HSE06 hybrid DFT predicts that monoclinic samarium holmium yttrium nitride (SmHoY2N4) in P2/m, monoclinic (remark: 4f levels left out) has a calculated direct gap Eg^dir of 0.91 eV.
HSE06 hybrid DFT gives rhombohedral rubidium cerium actinium oxide (Rb3CeAc3O8) in R-3m, rhombohedral a calculated direct gap Eg^dir of 4.22 eV, a calculated band gap with SOC of 3.79 eV and a calculated smallest direct gap including spin–orbit coupling (SOC) of 3.83 eV.
HSE06 hybrid DFT predicts that orthorhombic LaMn2SiN in Cmcm, orthorhombic has a calculated direct gap Eg^dir of 0.14 eV.
HSE06 hybrid DFT gives low-temperature clinopyroxene LiVSi2O6 a calculated direct gap Eg^dir of 3.42 eV.
r2SCAN meta-GGA predicts that Ca4Nb2O9 in P21/c has a calculated direct gap Eg^dir of 3.61 eV.
HSE06 hybrid DFT gives monoclinic lithium lanthanum plutonium selenide (Li2LaPuSe4) in P2/m, monoclinic a calculated direct gap Eg^dir of 2.11 eV.
HSE06 hybrid DFT predicts that AgGaSe2 in Pmn21 has a calculated direct gap Eg^dir of 0.17 eV, a calculated band gap with SOC of 0.07 eV and a calculated smallest direct gap including spin–orbit coupling (SOC) of 0.16 eV. In the lab, AgGaSe2 (chalcopyrite, I-42d) shows a band gap of 1.83 eV (300 K).
HSE06 hybrid DFT predicts that monoclinic lithium lead uranium selenide (Li3Pb2USe6) in C2/m, monoclinic has a calculated direct gap Eg^dir of 1.55 eV.
HSE06 hybrid DFT predicts that orthorhombic RhGeTe in Pbca, orthorhombic has a calculated direct gap Eg^dir of 0.81 eV, a calculated band gap with SOC of 0.65 eV and a calculated smallest direct gap including spin–orbit coupling (SOC) of 0.69 eV.
HSE06 hybrid DFT gives monoclinic Rb6I3Br2Cl in C2/m, monoclinic a calculated direct gap Eg^dir of 4.87 eV, a calculated band gap with SOC of 4.54 eV and a calculated smallest direct gap including spin–orbit coupling (SOC) of 4.54 eV.
HSE06 hybrid DFT gives zirconium nickel tin half-Heusler a calculated direct gap Eg^dir of 1.23 eV, a calculated band gap with SOC of 0.58 eV and a calculated smallest direct gap including spin–orbit coupling (SOC) of 1.08 eV. As measured, it has a smallest direct gap of 1.0 eV (half-Heusler, single crystal, optical reflectivity with Kramers-Kronig analysis) and a band gap of 0.66 eV (half-Heusler, single crystal, ARPES).
HSE06 hybrid DFT gives monoclinic C10H16N10S2Zn in C2/c, monoclinic a calculated direct gap Eg^dir of 5.70 eV and a calculated band gap with SOC of 5.67 eV.
HSE06 hybrid DFT gives rhombohedral lithium neptunium selenide (Li7NpSe6) in R3, rhombohedral a calculated direct gap Eg^dir of 1.39 eV.
HSE06 hybrid DFT predicts that monoclinic barium copper phosphide (Ba2CuP2) in C2/m, monoclinic has a calculated direct gap Eg^dir of 0.32 eV, a calculated band gap with SOC of 0.32 eV and a calculated smallest direct gap including spin–orbit coupling (SOC) of 0.32 eV.
HSE06 hybrid DFT predicts that Na3AgBr4 in Pm-3m has a calculated direct gap Eg^dir of 4.08 eV and a calculated band gap with SOC of 2.66 eV.
HSE06 hybrid DFT predicts that Mg2ZnSnF8 in Cmmm has a calculated direct gap Eg^dir of 5.06 eV, a calculated band gap with SOC of 4.77 eV and a calculated smallest direct gap including spin–orbit coupling (SOC) of 5.02 eV.
HSE06 hybrid DFT predicts that PtGa2Br8 in C2/m has a calculated direct gap Eg^dir of 3.31 eV, a calculated band gap with SOC of 3.13 eV and a calculated smallest direct gap including spin–orbit coupling (SOC) of 3.14 eV.
HSE06 hybrid DFT gives tetragonal Hg2SiTe4 in I-4, tetragonal a calculated direct gap Eg^dir of 1.26 eV, a calculated band gap with SOC of 0.98 eV and a calculated smallest direct gap including spin–orbit coupling (SOC) of 0.98 eV.
HSE06 hybrid DFT predicts that monoclinic sodium lead yttrium bromide (NaPb2YBr8) in P2/m, monoclinic has a calculated direct gap Eg^dir of 4.04 eV, a calculated band gap with SOC of 3.32 eV and a calculated smallest direct gap including spin–orbit coupling (SOC) of 3.32 eV.
r²SCAN+rVV10 gives GeClF3 in P21 a calculated direct gap Eg^dir of 5.20 eV.
HSE06 hybrid DFT gives tetragonal cesium manganese sulfide (Cs4MnS4) in P42/nmc, tetragonal a calculated direct gap Eg^dir of 0.95 eV.
HSE06 hybrid DFT predicts that rhombohedral thallium scandium selenide (TlScSe2) in R-3m, rhombohedral has a calculated direct gap Eg^dir of 1.94 eV, a calculated band gap with SOC of 0.88 eV and a calculated smallest direct gap including spin–orbit coupling (SOC) of 1.87 eV.
HSE06 hybrid DFT gives triclinic C12H14O2 in P-1, triclinic a calculated direct gap Eg^dir of 3.26 eV and a calculated band gap with SOC of 3.16 eV.
HSE06 hybrid DFT predicts that monoclinic Bi2O2(C4O4) in C2/m, monoclinic has a calculated direct gap Eg^dir of 3.76 eV, a calculated band gap with SOC of 3.35 eV and a calculated smallest direct gap including spin–orbit coupling (SOC) of 3.65 eV.